Crystal & Space group & System & Theory & Largest atomic spin magnetic moment [Bohr magnetons] & lab value \\
\hline
Al$_7$Fe$_5$Lu & Imm2, no. 44 & - & PBE & 2.200 & - \\
NiWO4 & P2/c & spins alternating (001) planes & PBE+U & 1.704 & NiWO4 (P2/c): ordered moment 2.25 μB (single crystal, for Ni, single-crystal neutron diffraction) \\
Mn$_4$Se$_3$Te & Pmm2, no. 25 & - & PBE & 3.930 & - \\
Ba2MgFe4Si4 & Cmcm & - & PBE & 1.530 & - \\
Fe4V4Si7 & I4/mmm & - & PBE & 0.890 & - \\
Bi$_2$FeO$_4$ & P4/ncc, no. 130 & - & PBE+U & 3.730 & - \\
SnVO$_4$ & Cmmm, no. 65 & +3.6% [100]/[001] shear strain & revTPSS & 0.988 & - \\
cobaltous chloride (CoCl$_2$) & - & 2D sheet & PBE+U & 2.679 & - \\